DFT results

| Formula | Symmetry | System | Functional | Remark | Result | observed |
|---|---|---|---|---|---|---|
| zinc telluride | - | sheared by +4.5% between the [001] and [110] axes | HSE06 | - | calculated E_g (direct) 2.062 eV | unstrained ZnTe (cubic, F-43m): band gap 2.26 eV (300 K) |
| GeSi5 | P3m1 | - | M11 | - | calculated E_g 5.08 eV | - |
| hexagonal Hg₂MgSe₃ | P6₃mc | at the lattice parameters of MgCd₂Se₃ | GW (G₀W₀@r2SCAN) | - | calculated E_g 0.56 eV | - |
| vacancy-ordered double perovskite cesium hexabromotellurate | - | - | mBEEF | - | volume per atom 39.7 Å³ per atom | volume 35.71 Å³/atom (diffraction) |
| Al4GaPAs4 | R3m | - | HSE12 | - | volume per atom 22.3 Å³ per atom | - |
| tetragonal Cu₃Ti₂Mg | P4/mmm | - | SOGGA | - | electronic DOS in a window of about ±0.2 eV centered on the Fermi energy 0.824 states/eV per atom; near-E_F spin polarization 0.28 %; largest single-site spin moment (m_max) 0.403 μ_B | - |
| VP | Cmcm | - | HSE06 | without LO-TO splitting | highest Γ-point phonon frequency 494 1/cm | - |
| orthorhombic ZnPdMg | Amm2 | - | PBEsol | without LO-TO splitting | highest Γ-point phonon frequency 307 1/cm | - |
| tetragonal hafnium diantimonide | P4/nmm | - | optB88-vdW | - | volume per atom 24.7 Å³ per atom | HfSb2 (Pnnm): volume 24.00 Å³/atom (diffraction) |
| tetragonal Ag₂Hf | P4/nmm | - | LDA | - | volume per atom 17.5 Å³ per atom | - |
| orthorhombic Au₃MgB | Amm2 | - | rev-vdW-DF2 | doubtful: it includes the strain energy of another functional's geometry | formation energy 0.08 eV/atom | - |
| trigonal SnHf₂SSe₅ | P3m1 | uniaxial [11-20] strain of +0.8% | RS-DDH | - | calculated E_g 1.10 eV | - |
| rhombohedral ordered Mg₀.₂Cd₀.₂Zn₀.₆Se | R3m | - | PET-MAD-S 1.6 (machine-learned potential) | - | formation energy -0.95 eV/atom | - |
| wurtz-stannite CdCu₂SiSe₄ | - | uniaxial [100] strain of +2% | PET-OMat-S (machine-learned potential) | without LO-TO splitting | highest Γ-point phonon frequency 389 1/cm | - |
| orthorhombic ordered Mg₀.₅Cd₀.₅Se | Pmmn | - | PBEsol | doubtful | one-third of the trace of the high-frequency dielectric tensor 9.034; static refractive index n(0) averaged over directions 3.006 | - |
| rhombohedral ordered CaSe₀.₅S₀.₅ | R-3m | - | PBEsol | - | ω_max(Γ) of the simulation cell 265.5 1/cm | - |